As1 Li1 Sn1 (#156) was studied in rev-vdW-DF2, where its formation energy equals -0.33 eV per atom.

Within DFT (r2SCAN), Ti2NSb (P63/mmc) is found to have a volume of 14.5 Å^3/atom.

Within DFT-PBEsol, Ge4 Nb1 Ti1 (#22) is found to have a volume of 15.7 Å^3/atom.

Cr1 Mo2 Ti1 (#123) was studied in MACE-MPA-0 (machine-learned potential), where its volume equals 14.6 Å^3/atom.

Z phase (TaCrN) (ε$_{biax}$ = +1.5% in the (001) plane) was studied in MACE-MPA-0 (machine-learned potential) (remark: without LO-TO splitting), where its maximum zone-center phonon frequency (no LO-TO splitting) equals 405 cm^-1.

KAgC2 (P4/mmm) (-2.25% biaxial strain in the (110) plane) was studied in PET-OMat-S (machine-learned potential) (remark: without LO-TO splitting), where its maximum zone-center phonon frequency (no LO-TO splitting) equals 2028 cm^-1. Experimentally, unstrained KAgC2 (P4/mmm) has a highest zone-centre phonon of 1963 cm⁻¹ (Raman).

Within PET-OMat-S (machine-learned potential), Sr4AsP11 (P1) is found to have a volume of 24.3 Å^3/atom.

Ca4 Mg1 S3 Te2 (#44) was studied in SevenNet-l3i5+D3(BJ) (machine-learned potential), where its volume equals 24.9 Å^3/atom.

Within DFT-PBEsol, half-Heusler LiZnN (+1% [111] uniaxial strain) is found to have a volume of 9.6 Å^3/atom. In experiments on unstrained LiZnN (F-43m), the volume is 9.67 Å³/atom (diffraction).

As1 B3 N2 (#119) (-2.4% [001] uniaxial strain) was studied in DFT-PBEsol, where its E$_{strained}$ − E$_{unstrained}$ equals 6.810 meV/atom and its uniaxial normal stress (compression negative) equals -10.92 GPa.

Within MACE-MPA-0 (machine-learned potential), TaVAl2 (P4/mmm) is found to have a B$_{0}$ of 171 GPa.

Al3 As4 In3 Sb2 (#156) (under 1 GPa) was studied in hybrid DFT (HSE06), where its a-axis lattice constant equals 4.262 Å, its c-axis length equals 20.84 Å, its calculated density equals 4.907 g/cm3, its nearest-neighbor distance averaged over all atoms equals 2.557 Å, its shortest center-to-vertex distance in the Al coordination polyhedron equals 2.440 Å and its distance from Al to its farthest first-shell neighbor equals 2.649 Å.

Ba1 Mg2 P4 Sr3 (#8) was studied in r2SCAN+D3(BJ), where its computed electronic band gap equals 1.54 eV.

Within DFT (LDA), MgZn2O3 (I-4m2) (+2% biaxial strain in the (001) plane) is found to have an E$_{strained}$ − E$_{unstrained}$ of 2.224 meV/atom and an average in-plane stress (tensile positive) of 1.522 GPa.

Within rev-vdW-DF2, SrCu2GeSi (I4mm) (remark: doubtful: it includes the strain energy of another functional's geometry) is found to have a formation energy of -0.39 eV per atom.

PdAuIn4 (P4/mmm) was studied in HSEsol (remark: without LO-TO splitting), where its maximum zone-center phonon frequency (no LO-TO splitting) equals 171 cm^-1.